Calculated properties

Q: What does r2SCAN give for trigonal barium strontium fluoride (BaSr<sub>2</sub>F<sub>6</sub>) in P-3m1, No. 164?
A: The total magnetic moment per atom is 0.00 μ_B/atom.

Task: estimate the r2SCAN result for tetragonal uranium silicide (U<sub>2</sub>Si) in I4/mcm, No. 140.
Answer: total magnetic moment per atom 0.00 μ_B/atom

Q: What does HSE06 give for orthorhombic potassium molybdenum bromide (KMo<sub>2</sub>Br<sub>7</sub>) in Fmm2, No. 42?
A: The total magnetic moment per atom is 0.00 μ_B/atom.

Task: estimate the r2SCAN result for rhombohedral potassium nonachlorodimolybdate(III) (K<sub>3</sub>Mo<sub>2</sub>Cl<sub>9</sub>) in R3, No. 146.
Answer: total magnetic moment per atom 0.00 μ_B/atom

Task: estimate the r2SCAN result for orthorhombic Re-Ir-Ga compound ReIrGa<sub>6</sub> in Pmn2<sub>1</sub>, No. 31.
Answer: total magnetic moment per atom 0.00 μ_B/atom

Q: What does r²SCANh give for monoclinic titanium tantalum oxide (TiTaO<sub>4</sub>) in C2/m, No. 12?
A: The total magnetic moment per atom is 0.14 μ_B/atom.

Q: What does r2SCAN give for orthorhombic barium metavanadate (BaV<sub>2</sub>O<sub>6</sub>) in C222, No. 21?
A: The total magnetic moment per atom is 0.00 μ_B/atom.

Q: What does r2SCAN give for LaSnSb4 in P21/m?
A: The total magnetic moment per atom is 0.00 μ_B/atom.

Q: What does r²SCAN+U give for NiF3 in P312?
A: The total magnetic moment per atom is 0.00 μ_B/atom.

Task: estimate the PBE result for tetragonal barium lanthanum bismuth selenide (Ba<sub>2</sub>LaBiSe<sub>2</sub>) in I4/mmm, No. 139.
Answer: total magnetic moment per atom 0.00 μ_B/atom

Task: estimate the rev-vdW-DF2 result for monoclinic lithium phosphinate (LiH<sub>2</sub>PO<sub>2</sub>) in C2/m, No. 12.
Answer: total magnetic moment per atom 0.00 μ_B/atom

Q: What does HSEsol give for PtPS in P21/c?
A: The total magnetic moment per atom is 0.00 μ_B/atom.

Q: What does r²SCAN+rVV10 give for trigonal manganese gallium selenide (Mn<sub>2</sub>Ga<sub>2</sub>Se<sub>5</sub>) in P-3m1, No. 164?
A: The total magnetic moment per atom is 0.00 μ_B/atom.

Task: estimate the r2SCAN result for rhombohedral lanthanum orthoborate (LaBO<sub>3</sub>) in R-3c, No. 167.
Answer: total magnetic moment per atom 0.00 μ_B/atom

Q: What does r²SCAN+D4 give for orthorhombic BiSbS<sub>2</sub>Cl<sub>2</sub> in Pmc2<sub>1</sub>, No. 26?
A: The total magnetic moment per atom is 0.00 μ_B/atom.

Measurements on EuGd2O4 (Pnma) find a saturation moment per atom of 3 μB (powder, in a saturating field, DC magnetization down to 2 K).
Q: What does PBE give for orthorhombic europium gadolinium oxide (EuGd<sub>2</sub>O<sub>4</sub>) in Cmcm, No. 63?
A: The total magnetic moment per atom is 0.00 μ_B/atom.

Task: estimate the r²SCAN+rVV10 result for tetragonal barium iridium oxide (Ba<sub>2</sub>IrO<sub>5</sub>) in P4/mmm, No. 123.
Answer: total magnetic moment per atom 0.00 μ_B/atom

Task: estimate the r2SCAN result for tetragonal rubidium hydroselenide (RbHSe) in P4/nmm, No. 129.
Answer: total magnetic moment per atom 0.00 μ_B/atom

Q: What does r²SCAN+U+rVV10 give for orthorhombic NaMnGeO<sub>4</sub> in Pnma, No. 62 (remark: the magnetic order is undecided)?
A: The total magnetic moment per atom is 0.57 μ_B/atom.

Q: What does PBE give for Pb2Ge3O8 in C2/m?
A: The total magnetic moment per atom is 0.00 μ_B/atom.

Q: What does r2SCAN give for tetragonal Sr<sub>3</sub>Cd<sub>2</sub>Zn<sub>4</sub>Ga<sub>4</sub>Ge<sub>2</sub> in I4/mmm, No. 139?
A: The total magnetic moment per atom is 0.00 μ_B/atom.

Q: What does r²SCAN+rVV10 give for TaBS in P63/mmc?
A: The total magnetic moment per atom is 0.00 μ_B/atom.

Task: estimate the PBE result for tetragonal calcium tetrafluoroberyllate (CaBeF<sub>4</sub>) in I-42m, No. 121.
Answer: total magnetic moment per atom 0.00 μ_B/atom

Task: estimate the r2SCAN result for tetragonal cadmium gold fluoride (CdAu<sub>2</sub>F<sub>8</sub>) in I4/m, No. 87.
Answer: total magnetic moment per atom 0.00 μ_B/atom

Q: What does PBE give for rhombohedral Li-In compound Li<sub>3</sub>In<sub>2</sub> in R-3m, No. 166?
A: The total magnetic moment per atom is 0.00 μ_B/atom.

Task: estimate the r2SCAN result for monoclinic silver iridium fluoride (AgIrF<sub>7</sub>) in C2, No. 5.
Answer: total magnetic moment per atom 0.00 μ_B/atom

Task: estimate the r2SCAN result for tetragonal barium yttrium copper oxide (Ba<sub>2</sub>YCuO<sub>4</sub>) in P4/mmm, No. 123.
Answer: total magnetic moment per atom 0.00 μ_B/atom

Task: estimate the r2SCAN result for cubic Li-Zn-Al compound Li<sub>2</sub>Zn<sub>3</sub>Al<sub>3</sub> in F-43m, No. 216.
Answer: total magnetic moment per atom 0.00 μ_B/atom

Task: estimate the r2SCAN result for tetragonal Ce-Ru-Pb compound CeRuPb in P4/nmm, No. 129.
Answer: total magnetic moment per atom 0.00 μ_B/atom

Task: estimate the r2SCAN result for ZnCo2S4 in C2/m.
Answer: total magnetic moment per atom 0.00 μ_B/atom

Q: What does r²SCAN+U give for AgF3Mn in No. 12 (remark: the magnetic order is undecided)?
A: The total magnetic moment per atom is 0.00 μ_B/atom.

Q: What does r²SCAN+rVV10 give for Sr4As2O in I4/mmm?
A: The total magnetic moment per atom is 0.00 μ_B/atom.